- TaNi2Al2Ge (space group #139): GGA-PBEsol volume 13.2 Å³ per atom
- BaHSeBr (space group #186): r²SCAN volume 30.8 Å³ per atom
- C20H14N4 (space group #2), pressure: 3 GPa: r2SCAN+D3(BJ)-ATM volume 8.3 Å³ per atom
- Hf2NbVO8F2 (space group #8): MACE-MPA-0 (machine-learned potential) (remark: doubtful: it relaxed to a cell whose proportions differ from the given one's by over 8%) volume 17.6 Å³ per atom
- stannite Ag2ZnSiSe4, biaxial ε∥ = -1.5%, (001) plane: SevenNet-l3i5 (machine-learned potential) volume 24.7 Å³ per atom
- Zr6WSb2 (space group P-62m): r2SCAN+rVV10 volume 21.9 Å³ per atom
- K2NiF4-type Ca2GeO4, uniaxial strain ∥ [110]: +0.5%: GGA-PBEsol volume 11.6 Å³ per atom; vs observed: unstrained Ca2GeO4 (Pnma): volume = 14.46 Å³/atom (295 K, diffraction)
- Y6As2Sb3Bi (space group #12): r²SCAN volume 28.4 Å³ per atom
- CsCl-type MgO, pressure: 16 GPa: optB88-vdW volume 8.6 Å³ per atom; vs observed: MgO (Fm-3m) at ambient pressure: volume = 9.28 Å³/atom (77 K, diffraction)
- Mg4La2PtZn (space group #38): r²SCAN volume 24.0 Å³ per atom
- wolframite-type MnMoO4 (space group #13): MS-PBEl volume 11.6 Å³ per atom; vs observed: MnMoO4 (C2/m): volume = 14.23 Å³/atom (diffraction)
- ZrS2 (space group #166): LDA volume 21.5 Å³ per atom
- In5AlP5Sb (space group #25), uniaxial strain ∥ [100]: -2%: GFN1-xTB (tight binding) volume 26.3 Å³ per atom
- C2N2S2Se (space group #62): rVV10 volume 19.1 Å³ per atom; vs observed: volume = 20.37 Å³/atom (diffraction)
- CsLi2Cl3 (space group #115): r2SCAN+SOC volume 25.3 Å³ per atom
- Fe4Co4PtNi (space group #38), uniaxial strain ∥ [001]: -4.5%: SevenNet-l3i5 (machine-learned potential) volume 11.4 Å³ per atom